crystal & symmetry & case & method & remark & result & measured \\
\hline
CsTlO2 & R-3m & -2.25% biaxial strain in the (0001) plane, other dimensions held & LDA & - & lowest optical phonon at the zone centre (negative if imaginary) 57.71 cm⁻¹; mean electronic relative permittivity 5.506; long-wavelength refractive index (mean over directions) 2.346 & - \\
Mg$_{5}$Se$_{2}$Te$_{3}$ & I$\bar{4}$m2 & - & PET-OMAD-S (machine-learned potential) & without LO-TO splitting & highest zone-center phonon 291 cm⁻¹ & - \\
tetragonal Ti2WNbRu4 & P4/mmm, No. 123 & - & MACE-MPA-0 (machine-learned potential) & doubtful: the cell is unstable against strain in DFT & bulk modulus 219 GPa & - \\
1T-TiS2 & P-3m1 & +1.12% shear strain between [11-20] and [1-100] & SCAN+rVV10 & - & energy relative to the unstrained cell 0.539 meV/atom; shear stress 0.794 GPa & - \\
W$_{4}$Nb$_{3}$ & R3m & - & r2SCAN & - & resistivity from phonons at 300 K (in the basal plane) 5.628 μΩ cm; resistivity from phonons at 300 K (along c) 5.821 μΩ cm; electron-phonon coupling constant λ 0.230; electrons' mean free path at 300 K 16.91 nm & - \\
KLi$_{3}$AgNBr$_{2}$ & R3m & - & PET-OMat-S (machine-learned potential) & - & formation energy -0.85 eV per atom & - \\
InGaAl2Sb2As2 & Cm & - & DD-PBE0 & - & calculated band gap 0.71 eV & - \\
SrMgC4 & Cmmm & - & HSE06+BSE & - & binding energy of the lowest direct exciton 0.589 eV; energy of the lowest bright exciton 3.427 eV; refractive index at 589 nm with excitons 1.999 & - \\
Y4Co4SiGe3 & I4mm & - & PBEsol & - & volume 17.3 Å³ per atom & - \\
Ba$_{2}$RuRhSi$_{2}$ & P$\bar{4}$m2 & - & r2SCAN & doubtful: it relaxed to a cell whose proportions differ from the given one's by over 8%; without LO-TO splitting & highest zone-center phonon 376 cm⁻¹ & - \\
PdZnF$_{4}$ & I$\bar{4}$ & - & PBEsol+SOC & - & calculated band gap 1.32 eV & - \\
Cs$_{3}$ClBr$_{2}$ & Immm & - & HSE06 & - & calculated band gap 5.51 eV & - \\
BaIn$_{2}$O$_{4}$ & Fd$\bar{3}$m & at 1.5 GPa & DSH & - & calculated band gap 4.35 eV & BaIn2O4 (monoclinic, P21/c) at ambient pressure: band gap 2.8 eV (powder, diffuse reflectance) \\
yttrium sesquioxide & R$\bar{3}$c & - & PET-OMAD-S (machine-learned potential) & - & bulk modulus 145 GPa & Y2O3 (C-type cubic bixbyite, Ia-3): bulk modulus 147 GPa (powder, high-pressure XRD) \\
Pt6AgSb & Fm-3m & - & LDA & - & formation energy -0.11 eV per atom & - \\
Li$_{2}$SrBr$_{4}$ & C2/m & - & r2SCAN & - & static dielectric constant 5.6 & - \\
Fr$_{2}$MoAgCl$_{6}$ & Fm$\bar{3}$m & - & PBEsol & - & hole mass (harmonic mean over directions) 2.455 m_e; shear modulus (Hill average) 11.81 GPa; Young's modulus (Hill average) 31.71 GPa; elastic constant C11 47.09 GPa; elastic constant C12 26.86 GPa; elastic constant C44 13.09 GPa & - \\
CdMg$_{3}$S$_{2}$Te$_{2}$ & Pm & -0.75% biaxial strain in the (001) plane & PBEsol & doubtful & mean electronic relative permittivity 5.608; long-wavelength refractive index (mean over directions) 2.368 & - \\
Be2SnSiP4 & I-4 & - & SCAN0 & - & calculated smallest direct gap 2.713 eV & - \\
HfSn$_{2}$ & Cmcm & - & AM05 & - & volume 22.0 Å³ per atom & - \\
vanadium-gallium & Pm$\bar{3}$n & on the lattice of Nb3Ga & AM05 & - & magnetic moment 0.48 μB per atom & - \\
TiSi4C5 & I-4 & +3.6% biaxial strain in the (001) plane, other dimensions held & PBEsol & - & calculated smallest direct gap 2.001 eV & - \\
NiCuIn$_{4}$ & P4/mmm & - & PBEsol & - & volume 19.7 Å³ per atom & - \\
distrontium stannate & P2$_{1}$/m & at 4 GPa & PBEsol & - & calculated band gap 2.61 eV & Sr2SnO4 (Cmce) at ambient pressure: optical gap 4.6 eV (roughly, at an unstated temperature, by optical absorption) \\
Zr$_{2}$TiAg & P4/mmm & - & PBEsol & - & elastic Debye temperature 306.0 K & - \\
Bi$_{3}$SbS$_{4}$Br$_{4}$ & P1 & - & r2SCAN+D3(BJ) & - & mean distance from Bi to its 5 nearest neighbours 2.827 Å & - \\
Mo2AuC & R-3m & - & PBEsol & - & lowest optical phonon at the zone centre (negative if imaginary) 68.97 cm⁻¹; resistivity from phonons at 300 K (in the basal plane) 34.03 μΩ cm; resistivity from phonons at 300 K (along c) 27.20 μΩ cm; electron-phonon coupling constant λ 0.631; electrons' mean free path at 300 K 3.360 nm & - \\
HfTi$_{3}$Zn$_{2}$ & P4mm & on the lattice of HfTi3Cu2 & r2SCAN & - & mean distance to the nearest neighbour 2.720 Å; mean distance from the Zn site to its first shell of neighbours 2.849 Å & - \\
BeCdSi$_{2}$As$_{4}$ & I$\bar{4}$ & - & PBEsol & - & lowest optical phonon at the zone centre (negative if imaginary) 70.57 cm⁻¹ & - \\
Ti$_{3}$Ni$_{2}$Ag$_{3}$ & P$\bar{6}$2m & - & MACE-MPA-0 (machine-learned potential) & - & volume 15.6 Å³ per atom & - \\
Ag$_{4}$I$_{3}$Br & I$\bar{4}$2m & - & MGGAC & - & electron effective mass 0.26 electron masses & - \\
La$_{2}$Au$_{2}$Zn$_{4}$InGa & C222 & - & HSE06 & - & calculated band gap 0.00 eV & - \\